DFT results

When Se replacing S ($\mathrm{Se_{S}}$) (next to 1 Mo and 2 W) in a sheet of WMoS$_2$Te$_2$ (1 out of 12) is calculated with HSE06, the calculated widest gap near the Fermi level is 1.594 eV and the calculated gap between filled and empty levels is 1.594 eV.
We ran SOGGA11 on P replacing S ($\mathrm{P_{S}}$) (next to 2 Pt and 1 Zr) in ZrPt$_3$S$_3$Se$_5$ (Pm) (1 out of 6) (remark: doubtful: it includes the strain energy of another functional's geometry) and found that its substitution energy is 1.5 eV.
When Te replacing S ($\mathrm{Te_{S}}$) (site 2 of 2) in Al$_2$S$_2$ClBr (Cm) (1 out of 12) is calculated with DD-r²SCANH, the calculated widest gap near the Fermi level is 5.558 eV and the calculated gap between filled and empty levels is 5.558 eV.
We ran HSE06 on a neutral Y vacancy defect ($\mathrm{Vac_{Y}}$) (site 2 of 3) in Y$_2$Se$_3$ (yttrium(III) selenide) (C2/m) (30-atom supercell) and found that its calculated widest gap near the Fermi level is 2.092 eV and its calculated gap between filled and empty levels is 0.000 eV.
We ran HISS on a (110)-oriented surface of SrV$_3$O$_8$ (strontium vanadium oxide) (C2/m) (film thickness 4.7 Å) (remark: doubtful: it includes the strain energy of another functional's geometry) and found that its surface energy is 0.4 J/m².
We ran PBEsol on Pb$_4$Sn$_2$S$_3$Se$_3$ (Cm) and found that its bulk modulus is 49 GPa.
We ran r2SCAN on a (100)-oriented surface of Nb-Pd compound NbPd$_2$ (I4/mmm) (film thickness 6.7 Å) and found that its density of states within about 0.2 eV of the Fermi level is 1.159 states/eV per atom.
We ran rev-vdW-DF2 on CdO (cadmium oxide) (Fm$\bar{3}$m) and found that its volume is 13 Å³ per atom. As measured, it has a volume of 12.94 Å³/atom (diffraction).
We ran MACE-MPA-0 (machine-learned potential) on a (010)-oriented surface of Ru-Co-Ni-Al compound Ru$_2$Co$_2$NiAl$_5$ (Amm2) (film thickness 6.1 Å) and found that its surface energy is 2.1 J/m².
We ran TASK on Ge replacing As ($\mathrm{Ge_{As}}$) in CsH$_6$AsC$_2$Se$_2$ (C2/c) (1 out of 4) and found that its net spin moment of the cell is 1 μB and its largest spin moment on one atom is 0.233 μB.
We ran HSE03 on Pb$_3$SnS$_4$ (lead tin sulfide) (C2/m) and found that its calculated smallest direct gap is 0.408 eV.
We ran PBEsol on ScHfTaO$_6$ (scandium hafnium tantalum oxide) (P4$_2$nm) (remark: doubtful) and found that its electron effective mass is 1.43 electron masses.